We ran r²SCAN on SrHf2CoP4 (space group P-6m2) and found that its formation energy is -0.98 eV/atom.
When LiScO2 (space group I41/amd) (temperature: 2000, phases: crystal) is calculated with r²SCAN, the volume of the crystal at 2000 K, by ab initio dynamics is 11.12 Å³ per atom.
We ran r2SCAN+U, by a search for non-collinear orders on Sr3Ti2ReO9 (space group P-3m1, no. 164) and found that its net moment with spins free to turn is 0.00 μB per formula unit.
When AlN (space group P42/mnm) is calculated with r²SCAN, the shear modulus is 109 GPa and the Young's modulus is 276 GPa. In experiments on AlN (P63mc), the shear modulus is 137 GPa (ceramic, 298 K, hot-pressed). In experiments on AlN (phase not stated), the Young's modulus is 300 GPa (ceramic, solid-phase sintered).
We ran r²SCAN on Mg2Ti3 (space group Cmcm, no. 63) and found that its volume is 19.3 Å³/atom.
We ran r2SCAN+U on HfW4O12 (space group I4/mmm) and found that its bulk modulus is 174 GPa.
When Th5CdAs4 (space group R3m, no. 160) is calculated with r2SCAN+rVV10, the formation energy is -1.20 eV/atom.
We ran r2SCAN+rVV10 on MgSi2Se5 (space group P1) and found that its formation energy is -0.73 eV/atom.
When BaSrTiF6 (space group C2/m) is calculated with r2SCAN+U, the net magnetic moment is 0.00 μB/atom.
When Y2MoO6 (space group Ccce, no. 68) is calculated with the learned potential PET-MAD, at its own relaxed structure and not DFT's, the volume in a learned potential, at its own relaxed structure is 12.90 Å³ per atom, the formation energy in a learned potential, at its own relaxed structures is -3.208 eV per atom and the energy above rivals in a learned potential, at its own relaxed structures is 12 meV per atom. In experiments on Y2MoO6 (C2/c), the volume is 12.70 Å³/atom (diffraction).
When Ni9Sn (space group P4/m, no. 83) (double counting: fixed, bands: pbesol, kelvin: 600) is calculated with PBEsol+DMFT at 600 K with a fixed double counting, paramagnetic, the paramagnet's gap by DMFT is 0.0 eV, the mass enhancement by DMFT is 1.90, the electronic heat capacity coefficient γ by DMFT, per formula unit is 96.9 mJ/(mol K²), the paramagnet's largest lasting local moment along one axis by DMFT is 0.29 μB and the largest instantaneous local moment along one axis by DMFT is 1.04 μB.
We ran r²SCAN on MnAl3Ge (space group Pmm2, no. 25) and found that its largest atomic moment is 3.14 μB, its magnetisation is 0.00 T, its size of the spin polarisation at Fermi level is 1 % and its lead of parallel spins over the best other order is -78 meV per magnetic atom.